First-principles data

hexagonal Co3 Si2 Sn1 Ti3 (space group P-62m, hexagonal), fixed Ti3Co3GeSi2 cell / r2SCAN / computed band gap E_g 0.00 eV
Sr2HfNbO6 (space group P4/mmm) / TPSS / computed band gap E_g 0.00 eV
Li3N (space group P6/mmm) / HSE06 / computed band gap E_g 1.96 eV [measured: band gap = 2.2 eV (300 K)]
wurtzite zinc selenide (space group P63mc, hexagonal) / PBE0@PBE / computed band gap E_g 2.87 eV [measured: band gap = 2.8 eV (wurtzite)]
InGaAlAs3 (space group P3m1) / PBE0 / computed band gap E_g 1.66 eV
trigonal Pt1 S4 Sn1 (space group P3m1, trigonal) / PBE / computed band gap E_g 0.70 eV
hexagonal iron selenide (space group P63/mmc, hexagonal), spin-polarized, FM / revPBE / computed band gap E_g 0.00 eV
orthorhombic Ba1 I1 P1 Pb1 (space group Pmm2, orthorhombic), at a pressure of 2 GPa / PBEsol (remark: doubtful: the gap is so narrow that the bands may be crossed or inverted) / computed band gap E_g 0.07 eV
trigonal Ge2 Sc2 Se5 (space group P-3m1, trigonal) / HSE06 / computed band gap E_g 1.18 eV
monoclinic Al1 Ga3 In2 N6 (space group Cm, monoclinic), uniaxially strained by +1% along [100] / HSE06@PBE / computed band gap E_g 2.02 eV
tetragonal ordered Hf0.5Zr0.5Se2 (space group I-4m2, tetragonal), at a pressure of 3 GPa / PBEsol / computed band gap E_g 0.00 eV
tetragonal ordered Ca0.5Sr0.5TiO3 (space group P4/mmm, tetragonal) / revTPSS / computed band gap E_g 1.96 eV
orthorhombic Nb1 Si2 Ti1 (space group Immm, orthorhombic) / optB86b-vdW / computed band gap E_g 0.00 eV
tetragonal Mn1 Na2 Ni1 O4 (space group I-4m2, tetragonal), (100)-plane biaxial strain: -1.6% / PBE / computed band gap E_g 0.00 eV
Ga4Al4P3As5 (space group Pm) / r2SCAN+D3(BJ) / computed band gap E_g 1.48 eV
Ta3S4 (space group P63/m) / r2SCAN / computed band gap E_g 0.00 eV
GeSi2 (space group Imm2), -0.8% biaxial strain in the (001) plane / LDA / computed band gap E_g 0.39 eV
ferroselite (iron diselenide) / GW (G₀W₀@PBE) (remark: doubtful) / computed band gap E_g 0.57 eV [measured: band gap = 1.0 eV (orthorhombic)]
trigonal C1 Mo1 N1 Zr1 (space group P3m1, trigonal), uniaxially strained by +1.5% along [0001] / LDA / computed band gap E_g 0.00 eV
Sn2WSiO8 (space group R3m) / HSE06 / computed band gap E_g 3.06 eV
rhombohedral C1 Si3 (space group R3m, rhombohedral), uniaxially strained by -3% along [0001] / GFN1-xTB (tight binding) (remark: doubtful: it relaxed to a cell whose proportions differ from the given one's by over 8%) / computed band gap E_g 0.00 eV
orthorhombic C1 O4 Si1 (space group Cmmm, orthorhombic) / HSE06@PBE / computed band gap E_g 4.03 eV
trigonal ordered InAs0.5Sb0.5 (space group P3m1, trigonal), (0001)-plane biaxial strain: +2% / PBEsol / computed band gap E_g 0.00 eV [measured: InAs0.5Sb0.5 (alloy, zinc blende, F-43m): band gap = 0.11 eV (film, 5 K, magneto-infrared transmission)]
rock-salt rubidium bromide (space group Fm-3m, cubic), +3% biaxial strain parallel to (110), zero out-of-plane strain / GW (G₀W₀@PBE) / computed band gap E_g 6.49 eV [measured: unstrained RbBr (Fm-3m): band gap = 7.2 eV]
Ta4MoS8 (space group P-3m1), +1.5% uniaxial strain along [0001] / PBE+D3(BJ) / computed band gap E_g 0.00 eV
trigonal ordered In0.125Ga0.875Se0.875S0.125 (space group P3m1, trigonal) / LDA / computed band gap E_g 0.74 eV
cubic LaAlO3 (space group Pm-3m), on the lattice of YAlO3 / AM05 / computed band gap E_g 3.60 eV [measured: unstrained LaAlO3 (perovskite): band gap = 5.6 eV (d-state bandgap)]
TiO2-II (space group Pbcn), -1.2% biaxial strain in the (010) plane / PBEsol / computed band gap E_g 2.64 eV [measured: TiO2 (Pbcn): band gap = 3.18 eV (powder, nanostructure, valence-loss EELS and UV-VIS diffuse reflectance)]
CsB2C6 (space group Amm2), -0.8% uniaxial strain along [010] / WC / computed band gap E_g 0.00 eV
tetragonal ordered PdGe0.5Si0.5 (space group P4mm, tetragonal), [110]–[001] shear strain: +1.5% / revTPSS / computed band gap E_g 0.00 eV
InGa3N4 (space group Amm2) / PBE+D3 / computed band gap E_g 0.66 eV [measured: InGa3N4 (alloy, P63mc): band gap = 2.55 eV (film, 105 nm, 295 K, optical transmission)]
orthorhombic Fe2 Tl1 (space group Cmmm, orthorhombic) / BLYP (remark: not the ground state) / computed band gap E_g 0.00 eV